{"formula": "tetragonal Nb2VCN2", "sg": "I4/mmm, no. 139", "case": "neutral niobium-on-vanadium antisite (Nb_V), supercell size: 30 atoms, reference: pure elements", "xc": "PET-OMat-S (machine-learned potential)", "formation energy E_f [eV]": -0.10}
{"formula": "TeO3", "sg": "R-3c", "case": "(11-20) surface, 7.6 Å film", "xc": "PBE+D4", "electron affinity (EA) [eV]": 8.32}
{"formula": "kesterite-type Cu2ZnGeTe4", "case": "neutral germanium-on-zinc antisite (Ge_Zn), +0.8% biaxial (001) strain, 40-atom supercell, elemental reference states", "xc": "DFT (LDA)", "remark": "doubtful: it includes the strain energy of another functional's geometry", "formation energy E_f [eV]": 1.52}
{"formula": "triclinic ordered Sn0.5Si0.25Ge0.25O2", "sg": "P1, no. 1", "xc": "DFT (LDA)", "volume per atom [Å^3/atom]": 17.0}
{"formula": "rock-salt TiN", "sg": "Fm-3m", "xc": "DFT-PBE", "lattice parameter a [Å]": 4.251, "ρ [g/cm^3]": 5.349, "average nearest-neighbor distance ⟨d_NN⟩ [Å]": 2.126, "minimum interatomic distance [Å]": 2.126, "expt.": "a = 4.241 Å (powder), density = 5.4 g/cm³ (cubic (fcc))"}
{"formula": "orthorhombic ordered AlSe0.5S0.5 (100)", "sg": "Pmn2_1, no. 31", "case": "film 9.4 angstroms in thickness", "xc": "DFT (LDA)", "electron affinity (EA) [eV]": 4.37}
{"formula": "InGaAs2", "sg": "P3m1", "case": "(11-20) surface, 4.2 Å film", "xc": "DFT (LDA)", "remark": "doubtful: it includes the strain energy of another functional's geometry", "surface energy σ [J/m^2]": 0.51}
{"formula": "hexagonal Zr3Zn", "sg": "P6_3/mmc, no. 194", "xc": "MACE-MPA-0 (machine-learned potential)", "ΔE_mix vs. P63/mmc Zr and P63/mmc Zn [meV per atom]": -106.3}
{"formula": "orthorhombic HfZrN (100)", "sg": "Pmn2_1, no. 31", "case": "film 6.5 angstroms in thickness", "xc": "DFT-PBEsol", "DOS near E_F (about ±0.2 eV) [states/eV per atom]": 0.904}
{"formula": "ZrSiC2", "sg": "P3m1", "case": "neutral C vacancy (next to 1 Si and 3 Zr), 32-atom cell", "xc": "hybrid DFT (HSE06)", "calculated largest E_g near the Fermi energy [eV]": 0.764, "calculated highest occupied to lowest unoccupied eigenvalue gap [eV]": 0.247}
{"formula": "rhombohedral ordered Ge0.1Si0.9", "sg": "R3m, no. 160", "case": "gallium dopant on a silicon site (Ga_Si) (site 5 of 9), on 1 of 36 sublattice sites", "xc": "DFT (LDA)", "remark": "doubtful: it includes the strain energy of another functional's geometry", "substitution energy [eV]": 0.68}
{"formula": "HfTaMoSi6", "sg": "P2", "xc": "DFT-PBE", "DOS near E_F (about ±0.4 eV) [states/eV per atom]": 0.273}
{"formula": "Sb4SSe3I4", "sg": "Pm", "xc": "HSE06@PBE", "calculated largest E_g near the Fermi energy [eV]": 1.931, "calculated highest occupied to lowest unoccupied eigenvalue gap [eV]": 1.931}
{"formula": "tetragonal LaCuSb2", "sg": "P4/nmm, no. 129", "case": "neutral copper-on-antimony antisite (Cu_Sb) (4-fold site), supercell size: 32 atoms, reference: pure elements", "xc": "DFT-PBEsol", "formation energy E_f [eV]": 2.08}
{"formula": "tetragonal Li2AuNiO4 (100)", "sg": "I-4m2, no. 119", "case": "film 4.3 angstroms in thickness", "xc": "DFT-PBE", "electron work function [eV]": 5.34}
{"formula": "monoclinic ordered BiSbSe1.5Te1.5", "sg": "Cm, no. 8", "xc": "DFT-PBE", "E_form [eV atom⁻¹]": -0.24}
{"formula": "SrB6", "sg": "Pm-3m", "case": "(110) surface, 5.9 Å film", "xc": "DFT-PBE", "surface energy σ [J/m^2]": 2.77}
{"formula": "monoclinic ordered LuTa0.5Nb0.5O4", "sg": "P2, no. 3", "xc": "DFT-PBE", "m_h* (harmonic average over directions) [mₑ]": 1.958}
{"formula": "CuPt-ordered InAs0.5Sb0.5", "case": "tin dopant on an indium site (Sn_In) (next to 3 As and 1 Sb), on 1 of 14 sublattice sites", "xc": "SevenNet-0 (machine-learned potential)", "substitution energy [eV]": 0.35}
{"formula": "Al2NP", "sg": "P3m1", "case": "(11-20) surface, 6.9 Å film", "xc": "hybrid DFT (HSE06)", "ionization potential (IP) [eV]": 5.80}
{"formula": "Sn2SSe3", "sg": "P3m1", "case": "Nb substituting for Sn (next to 6 Se), 1 in 8", "xc": "DFT-PBE", "remark": "doubtful", "net spin magnetisation per cell [μB]": 0.234, "highest spin moment of any atom [μB]": 0.128}
{"formula": "rhombohedral Sn2CGe", "sg": "R3m, no. 160", "case": "neutral tin-on-germanium antisite (Sn_Ge), 28 atoms per supercell", "xc": "PBE+D3(BJ)", "DOS near E_F (about ±0.4 eV) [states/eV per atom]": 0.225}
{"formula": "rhombohedral ordered Ga0.5Al0.5P", "sg": "R3m, no. 160", "case": "tin dopant on a phosphorus site (Sn_P) (next to 3 Al and 1 Ga), +4.5% (0001) biaxial strain ({111} of the parent cubic lattice), 1 out of 14 replaced", "xc": "PW91", "net spin magnetisation per cell [μB]": 0.926, "highest spin moment of any atom [μB]": 0.252}
{"formula": "monoclinic IrBi2 (010)", "sg": "P2_1/c, no. 14", "case": "film 13.6 angstroms in thickness", "xc": "DFT-PBEsol", "surface energy σ [J/m^2]": 0.93}
{"formula": "trigonal WHfS2Te2", "sg": "P3m1, no. 156", "xc": "rVV10", "lattice parameter a [Å]": 3.538, "unit-cell parameter c [Å]": 13.39}
{"formula": "orthorhombic GaAl2Bi3", "sg": "Imm2, no. 44", "xc": "DFT (r2SCAN)", "E_form [eV atom⁻¹]": 0.00}
{"formula": "monoclinic ordered Cd0.5Hg0.5Cl2", "sg": "C2/m, no. 12", "case": "nanosheet, 2-layer slab", "xc": "r²SCAN+D3(BJ)", "ionization potential (IP) [eV]": 8.00}
{"formula": "monoclinic TiTaNbSi6", "sg": "P2, no. 3", "xc": "PET-MAD-S 1.6 (machine-learned potential)", "volume per atom [Å^3/atom]": 14.2}
{"formula": "WC-type tantalum arsenide", "case": "neutral nitrogen interstitial (N_i), 36-atom cell, As-rich growth conditions", "xc": "DFT-PBEsol", "formation energy E_f [eV]": 0.34}
{"formula": "orthorhombic TiWO5 (100)", "sg": "Pmn2_1, no. 31", "case": "film 7.6 angstroms in thickness", "xc": "PET-OMat-S (machine-learned potential)", "surface energy σ [J/m^2]": 0.50}
{"formula": "In4GaP2As3", "sg": "Imm2", "xc": "PBE+D3", "calculated band-gap energy [eV]": 0.00}
{"formula": "monoclinic ordered Zr0.5Ti0.5S2", "sg": "P2_1/m, no. 11", "xc": "DFT-PBE", "lattice parameter a [Å]": 6.472, "cell parameter along the b axis [Å]": 3.730, "unit-cell parameter c [Å]": 10.02, "ρ [g/cm^3]": 3.857, "average nearest-neighbor distance ⟨d_NN⟩ [Å]": 2.492, "cell angle beta (conventional cell) [°]": 107.9}